Calculated properties

compound & space group & system & measured & method & remark & result \\
\hline
B2 PdCu & Pm-3m & - & formation enthalpy -25.3 kJ/mol & RPA@r2SCAN & - & formation energy -0.2 eV atom⁻¹ \\
Ba$_{2}$YAgO$_{4}$ & #123 & at p = 10 GPa & - & DFT-r2SCAN & - & V/N 18 A^3/atom \\
VSb$_{3}$Se$_{8}$ & #166 & - & - & vdW-DF2 & - & net spin moment 0.1 μB/atom \\
Ca2Ni4AgP3 & P-4m2 & - & - & DFT-PBEsol & - & lowest zone-center optical phonon frequency (negative if imaginary) 61.26 cm⁻¹ \\
MgHg$_{2}$S$_{3}$ & #8 & - & - & PET-OMat-S (machine-learned potential) & - & shear modulus (VRH average) 17.65 GPa; polycrystalline Young's modulus (Hill) 47.50 GPa; highest Gamma-point phonon wavenumber of the calculated cell 323.3 cm⁻¹; energy relative to the ordered Imm2 structure 1.431 meV per atom; VRH Poisson's ratio 0.346; polycrystalline longitudinal sound velocity 3.643 km s⁻¹ \\
Cu2TlIn5P4S4 & I-42m & - & - & DFT-PBEsol & - & formation energy -0.3 eV atom⁻¹ \\
Ga$_{4}$PBi$_{3}$ & #215 & in the unit cell of Ga$_{4}$AsBi$_{3}$ & - & DFT-r2SCAN & - & near-Fermi-level density of states (DOS, window half-width ≈ 0.2 eV) 0.054 states/eV per atom \\
CaZrPb$_{2}$O$_{6}$ & #216 & - & - & SevenNet-l3i5 (machine-learned potential) & without LO-TO splitting & top zone-centre optical mode 796 cm⁻¹ \\
Sr$_{2}$CaB$_{2}$Se$_{6}$ & #12 & - & - & WC & - & calculated E$_{g}$^dir 1.530 eV \\
Rb$_{2}$GeBr$_{3}$Cl$_{2}$I & #8 & Cm chemical order, 50% hetero-pairs & - & PBE0 & - & onset of the high-absorption region (α ≥ 10/μm) 3.111 eV; spectral reflectance at 589 nm 12.28 %; optical constant n at 589 nm 2.079; optical constant k at λ = 589 nm 0.011; optical constant n at 193 nm 2.639; optical constant k at λ = 193 nm 0.225 \\
MgPb$_{4}$S$_{3}$Se$_{2}$ & #160 & - & - & MACE-MPA-0 (machine-learned potential) & - & formation energy -0.6 eV atom⁻¹ \\
Ag$_{2}$ZrWO$_{6}$ & #146 & - & - & DFT-HSE06 & - & V/N 14 A^3/atom \\
Ge$_{2}$SnS$_{2}$Te & #156 & - & - & PET-MAD-S 1.6 (machine-learned potential) & - & C44 28.65 GPa; VRH Poisson's ratio 0.226; polycrystalline longitudinal sound velocity 3.270 km s⁻¹; shear sound speed (polycrystalline) 1.947 km s⁻¹; Debye temperature Θ$_{D}$ from the average sound velocity 218.8 K \\
In$_{2}$B$_{2}$As$_{3}$Bi & #42 & - & - & DFT-r2SCAN & - & ρ$_{calc}$ 6.370 g/cm3; average nearest-neighbor distance 2.282 angstrom; cell parameter a 6.811 angstrom; cell length b 8.012 angstrom; lattice parameter c 13.09 angstrom; Bi-site bond length averaged over the 2 nearest neighbours 2.636 angstrom \\
HfTiV2N4 & Pmm2 & +1.6% uniaxial strain along [001] & - & DFT-PBEsol & - & V/N 10 A^3/atom \\
zinc-blende magnesium selenide & #216 & +3% (001) biaxial strain & - & DFT (LDA) & - & energy relative to the unstrained structure 5.348 meV per atom; mean in-plane normal stress in the tension-positive convention 1.077 GPa \\